First-principles data

We ran DFT (r2SCAN) on the (010) face of ZrRuIn (Cmcm) (d_slab = 11.8 Å) and found that its mean nearest-neighbor separation is 2.738 angstrom, its vertical distance between the film's topmost and bottommost nuclei is 9.468 angstrom and its smallest interatomic separation is 2.689 angstrom.

We ran r2SCAN+rVV10 on FeF2 (Pa-3) and found that its largest local magnetic moment (spin contribution) is 3.615 Bohr magnetons. As measured, FeF2 (rutile, P42/mnm) has an ordered moment of 4.05 μB (powder, for Fe, neutron diffraction).

When a substitutional Ag impurity at the Pt site in LaPt4Au8 (I4/mmm) (25% Ag substitution) is calculated with r2SCAN+SOC, the electronic DOS in a window of about ±0.4 eV centered on the Fermi energy is 0.332 states/eV per atom.

We ran DFT (r2SCAN) on a substitutional Bi impurity at the Sn site in MgPbSnSe3 (P3m1) (site fraction 1/4) and found that its cell length a is 4.143 angstrom, its cell parameter along the c axis is 10.48 angstrom, its mean dopant–neighbour distance over the 6 closest atoms is 2.988 angstrom and its per-atom volume change ΔV/V0 is 0.328 %.

When a sheet of Ca2In2S5 (P-3m1) (1 layer) is calculated with r2SCAN+D3(BJ), the CBM effective mass is 0.23 m0.

We ran r2SCAN+D3(BJ) on ZrPt2S6 (C2/m) and found that its E_form is -0.92 eV per atom.

When a (11-20) film of Ba2MgAu6Al (about 10 Å thick (on the ordered crystal's own axes), with Ag for the outermost Au) is calculated with hybrid DFT (HSE06), the theoretical band-gap energy is 0.00 eV.

We ran r2SCAN+rVV10 on ScFeAl2 (P4/mmm) and found that its electronic DOS in a window of about ±0.2 eV centered on the Fermi energy is 0.417 states/eV per atom, its mean Fermi speed is 4.268 10⁵ m/s, its spin polarization near the Fermi level is 4.52 % and its largest local magnetic moment (spin contribution) is 2.331 Bohr magnetons.